formula & space group & method & volume per atom [Å³/atom] & measured \\
\hline
trigonal Ni$_{2}$Cu$_{3}$In$_{5}$ & #156 & PBEsol & 17.4 & - \\
rhombohedral HgB$_{2}$GeO$_{6}$ & #148 & PBEsol & 10.1 & - \\
V3In & P4/mmm & rev-vdW-DF2 & 15.1 & - \\
Ti3Co2RuSi3 & Cm & r2SCAN & 14.9 & - \\
monoclinic C$_{4}$H$_{3}$N$_{3}$ & #7 & rVV10 & 10.4 & volume = 10.74 Å³/atom (158 K, diffraction) \\
trigonal Cd$_{2}$ZnSe$_{3}$ & #156 & MACE-MPA-0 (machine-learned potential) & 28.0 & - \\
orthorhombic Pd$_{5}$In$_{2}$ & #66 & r2SCAN & 16.7 & - \\
tetragonal Mg$_{3}$SeTe$_{2}$ & #119 & PBEsol & 30.8 & - \\